Computed values

## tetragonal InAgTe2 in I-42d, No. 122
r2SCAN results
bulk modulus B: 44 GPa
measured: bulk modulus = 29.6 GPa (chalcopyrite)

## tetragonal Mg2Sr2SiGe in P4mm, No. 99
r2SCAN results
remark: without LO-TO splitting
maximum zone-center phonon frequency (no LO-TO splitting): 296 cm⁻¹

## cubic ZnMg3Se4 in P-43m, No. 215
PBEsol results
bulk modulus B: 52 GPa

## tetragonal ZnBeSi2Sb4 in I-4, No. 82
PBEsol results
electron effective mass: 0.36 mₑ

## orthorhombic NiNb in Pmma, No. 51
HSE06 results
density of states within about 0.2 eV of the Fermi energy: 0.726 states/eV per atom
mean Fermi velocity ⟨v_F⟩: 4.012 10⁵ m/s

## CrCo2Al in Fm-3m
optB88-vdW results
mean atomic volume: 12 Å³/atom

## triclinic TlCaSbBr3Cl3 in P1, No. 1
r2SCAN results
E_form: -1.5 eV atom⁻¹

## rhombohedral Al3In4Sb3As4 in R3m, No. 160, at the lattice parameters of In4Ga3Sb3As4
r2SCAN results
lowest zone-center optical phonon frequency (negative if imaginary): 25.51 cm⁻¹

## V4ZnCuC2 in P-6m2
PET-MAD-S 1.6 (machine-learned potential) results
E_form: -0.4 eV atom⁻¹

## tetragonal CuCdMg in P4/nmm, No. 129, at the lattice parameters of MgAgCu
SCAN+rVV10 results
density of states within about 0.2 eV of the Fermi energy: 0.215 states/eV per atom

## Zr2Rh2AsP in P-4m2
SevenNet-0 (machine-learned potential) results
mean atomic volume: 19 Å³/atom

## orthorhombic Zn3S2Se in Cmc2_1, No. 36
PBEsol results
E_form: -0.8 eV atom⁻¹

## rhombohedral GaIn4P3Sb2 in R3m, No. 160
r2SCAN+D4 results
E_form: -0.2 eV atom⁻¹

## SrMgAgAl2 in Imm2
LDA results
E_form: -0.3 eV atom⁻¹

## trigonal Pt2ZrS2Te4 in P3m1, No. 156, +1.5% (0001) biaxial strain
HSE06 results
density of states within about 0.2 eV of the Fermi energy: 0.291 states/eV per atom

## tetragonal InZnScLu in I4/mmm, No. 139, -3% (110) biaxial strain
PBEsol results
density of states within about 0.2 eV of the Fermi energy: 0.718 states/eV per atom
E_strain: 9.508 meV per atom
⟨σ_∥⟩ (tension positive): -2.395 GPa

## rhombohedral SnSe2 in R-3m, No. 166, external pressure of 6 GPa
vdW-DF-cx results
mean atomic volume: 24 Å³/atom
measured: SnSe2 (P-3m1) at ambient pressure: volume = 25.74 Å³/atom (diffraction)

## rhombohedral Zn3Ca2Se5 in R3m, No. 160
r2SCAN results
crystal density: 4.112 g cm⁻³
⟨d_NN⟩: 2.544 angstrom
a: 4.183 angstrom
cell parameter along the c axis: 53.66 angstrom
average of the 4 shortest interatomic distances from the Ca site: 2.767 angstrom

## Pb2ZrTiO6 in Cm, -4.5% biaxial strain in the (010) plane
PBEsol results
mean atomic volume: 13 Å³/atom

## monoclinic Ca6Se3O2 in C2/m, No. 12, -0.5% (001) biaxial strain
r2SCAN results
lowest zone-center optical phonon frequency (negative if imaginary): 76.07 cm⁻¹

## rhombohedral Pb3Si2 in R-3m, No. 166
optB88-vdW results
E_form: 0.4 eV atom⁻¹

## tetragonal ZnAu3Sc2Mg2 in P-4m2, No. 115
PBEsol results
mean atomic volume: 18 Å³/atom

## rhombohedral ZnLaAsO in R-3m, No. 166
PBEsol results
lowest zone-center optical phonon frequency (negative if imaginary): 53.86 cm⁻¹

## cubic CuAuScMg in F-43m, No. 216
MACE-MPA-0 (machine-learned potential) results
lowest zone-center optical phonon frequency (negative if imaginary): 76.34 cm⁻¹

## monoclinic TiTaC in Cm, No. 8, at the lattice parameters of TaVC
HSE06 results
theoretical bandgap energy: 0.0 eV

## rhombohedral Ge5Si3 in R3m, No. 160, [11-20] axis strained by +2.4%, remaining dimensions unchanged
r2SCAN results
theoretical bandgap energy: 0.6 eV

## orthorhombic Al5N4As in Imm2, No. 44
r2SCAN results
remark: without LO-TO splitting
maximum zone-center phonon frequency (no LO-TO splitting): 759 cm⁻¹

## cubic GaSr3O in Pm-3m, No. 221
PBEsol results
lowest zone-center optical phonon frequency (negative if imaginary): 72.47 cm⁻¹

## tetragonal Mn4Mg4Si3Ge in I4mm, No. 107
r2SCAN results
remark: not the ground state
density of states within about 0.4 eV of the Fermi energy: 0.516 states/eV per atom
spin polarization P close to the Fermi level: -15.00 %
maximum spin magnetic moment on a single atom: 2.668 Bohr magnetons

## trigonal MgBaO2 in P3_121, No. 152
SevenNet-0 (machine-learned potential) results
E_form: -2.6 eV atom⁻¹

## SrZnAsI in R-3m
rVV10 results
E_form: -1.2 eV atom⁻¹

## cubic SrBr2 in Fm-3m, No. 225, at the lattice parameters of BaBr2
revPBE0 results
lowest zone-center optical phonon frequency (negative if imaginary): 54.43 cm⁻¹